Computed values

Calculations on Ba3Ti2SnO9 (space group Cmm2) (-1.2% uniaxial strain along [010]) with LAK yield a calculated band gap of 3.0 eV.

Calculations on HgPbS<sub>2</sub> (space group R3m, No. 160) with PET-OMat-S (machine-learned potential) (remark: without LO-TO splitting) yield a highest-frequency Γ mode without LO–TO splitting of 242 cm-1.

With PBEsol+D3(BJ)-ATM, we obtain for Hf<sub>2</sub>LaKO<sub>6</sub> (space group P4/mmm, No. 123) (under 1.5 GPa pressure) (remark: without LO-TO splitting) a highest-frequency Γ mode without LO–TO splitting of 801 cm-1.

With DFT-PBE, we obtain for K3P (space group P63/mmc) (on the lattice of K3As) a c<sub>44</sub> of 4.12 GPa, a ν<sub>H</sub> of 0.359, an aggregate compressional wave velocity V<sub>P</sub> of 3.046 km/s, a S-wave velocity of the polycrystalline material of 1.430 km/s and a Debye temperature from elastic constants of 141.7 K.

Calculations on ordered Mg<sub>0.5</sub>Zn<sub>0.5</sub>SnO<sub>2</sub> (space group Pmmm, No. 47) with MACE-MPA-0 (machine-learned potential) yield an atomic volume of 14 Å³ per atom.

Calculations on MnK<sub>3</sub>F<sub>6</sub> (space group P-1, No. 2) with PBE+U yield a magnetization M of 0.4 μ_B/atom.

With DFT-PBEsol, we obtain for ordered Hf<sub>0.5</sub>Zr<sub>0.25</sub>Ti<sub>0.25</sub>O<sub>2</sub> (space group Cm, No. 8) (uniaxial strain ∥ [001]: -1.5%) a ΔE vs. the undeformed cell of 2.484 meV atom⁻¹ and an applied uniaxial stress (σ > 0 for tension) of -3.833 GPa.

With MACE-MPA-0 (machine-learned potential), we obtain for ordered Sn<sub>0.25</sub>Ge<sub>0.25</sub>Si<sub>0.5</sub>O<sub>2</sub> (space group Pm, No. 6) (uniaxial strain ∥ [001]: +0.8%) a ΔE vs. the undeformed cell of 0.427 meV atom⁻¹ and an applied uniaxial stress (σ > 0 for tension) of 1.800 GPa.

Calculations on TiSi<sub>2</sub>O<sub>6</sub> (space group C222, No. 21) (-0.75% (100) biaxial strain) with RPBE+U (remark: doubtful) yield an average electron effective mass of 3.01 m_e.

Calculations on ScTaO4 (space group I-4m2) (-3% uniaxial strain along [100]) with AM05 yield an average electron effective mass of 0.47 m_e.

Calculations on rhombohedral TiBaO<sub>3</sub> (space group R3m, No. 160) with DFT-PBEsol yield an atomic volume of 13 Å³ per atom. When it is measured, the volume is 12.84 Å³/atom (diffraction).

With DFT-PBE, we obtain for SnGeSb4Se8 (space group Cm) a heat of formation of -0.2 eV atom⁻¹.